DFT results

r²SCAN gives Sn8HgZnPt6La4 (space group I-42m, no. 121) a calculated band gap of 0.00 eV.

HISS predicts that the (010) surface of Y6PSe3S2 (space group C2/m) (17.7 Å film) has a calculated band gap of 0.00 eV.

HSE predicts that Sn2GeSi2(001) (space group C2/m, no. 12) (11.5 Å film, hydrogen-capped) has a calculated band gap of 0.94 eV.

HSE gives InAg2BaSe4(100) (space group I-42m, no. 121) (7.2 Å film) a calculated band gap of 0.00 eV.

HSE gives BiSnSr2O6 (space group Fm-3m, no. 225) a calculated band gap of 0.00 eV.

HSE predicts that the (100) surface of MgZn4S4Se (space group Imm2) (5.8 Å film) has a calculated band gap of 3.13 eV.

GGA-PBEsol predicts that Ag3RbSe2(110) (space group C2/m, no. 12) (8.3 Å film) has a calculated band gap of 1.26 eV.

DFT-LDA gives MgHgSi2As4 (space group Ama2) a calculated band gap of 0.00 eV.

PBEsol+SOC gives CoAuIn (space group P3m1) a calculated band gap of 0.00 eV.

mTASK gives Ba2NaO6At (space group Fm-3m, no. 225) a calculated band gap of 2.39 eV.

HSE gives Fe4NbB2(100) (space group Cmmm, no. 65) (6.7 Å film) a calculated band gap of 0.00 eV.

MGGAC gives InAuSc (space group P-6m2, no. 187) a calculated band gap of 0.00 eV.

GGA-PBEsol gives HgSbAs(11-20) (space group R3m, no. 160) (5.8 Å film) a calculated band gap of 0.00 eV.

r2SCAN+rVV10 gives the (100) surface of Co2Cu5 (space group Immm) (6.1 Å film) a calculated band gap of 0.00 eV.

GGA-PBEsol gives Ti6CSb2(101) (space group Fm-3m, no. 225) (14.3 Å film) a calculated band gap of 0.00 eV.

r2SCAN+SOC predicts that GaZnSr (space group Imm2, no. 44) has a calculated band gap of 0.00 eV.

As measured, bulk Te2As2Se (amorphous) has an optical gap of 0.83 eV (298 K, photon energy where absorption coefficient is about 8 cm-1, optical transmission). r2SCAN+D3(BJ) predicts that a sheet of Te2As2Se (space group R-3m, no. 166) (2 layers) has a calculated band gap of 0.84 eV.

GGA-PBEsol predicts that GaCr3C(110) (space group Cmcm, no. 63) (10.9 Å film) has a calculated band gap of 0.00 eV.

Experiment gives RuV (Pm-3m) a band gap of 0 eV (CsCl type, a metal, no gap). HSE12s gives CsCl-type RuV a calculated band gap of 0.00 eV.

HSE gives CuPd2Pt(001) (space group Cmcm, no. 63) (7.6 Å film) a calculated band gap of 0.00 eV.

HSE predicts that ZrSc4Mg(101) (space group P4/mmm, no. 123) (12.4 Å film) has a calculated band gap of 0.00 eV.

Measurements on SnTe (Fm-3m) find a band gap of 0.2 eV. HISS gives SnTe (tin telluride) (space group Fmmm, no. 69) a calculated band gap of 0.00 eV.

BEEF-vdW predicts that Sc4CS3 (space group I4/mmm, no. 139) has a calculated band gap of 0.00 eV.

HSE predicts that AlAuTi(11-20) (space group P63/mmc, no. 194) (8.8 Å film) has a calculated band gap of 0.00 eV.

MS1 gives Zr4N3 (space group Cmmm, no. 65) a calculated band gap of 0.00 eV.

When FeB (Pnma) is measured, the band gap is 0 eV (a metal, no gap). HISS gives FeB (iron monoboride) (space group Cmcm, no. 63) a calculated band gap of 0.00 eV.

PBEsol+DMFT predicts that KTiS2 (space group R3m) has a calculated band gap of 0.00 eV.

DFT-LDA gives a (100) film of AuY (about 11 Å thick, with Pd for the outermost Au) a calculated band gap of 0.00 eV.

PBEsol+DMFT gives HfCo4Ga3 (space group P4/mmm) a calculated band gap of 0.00 eV.

HSE12s predicts that AgMgP(110) (space group F-43m, no. 216) (4.3 Å film) has a calculated band gap of 1.12 eV.

DFT-LDA gives the (11-20) surface of Ru5RhPt2 (space group P3m1) (6.8 Å film) a calculated band gap of 0.00 eV.

GGA-PBEsol predicts that Al3InPSb3 (space group Pm) has a calculated band gap of 0.00 eV.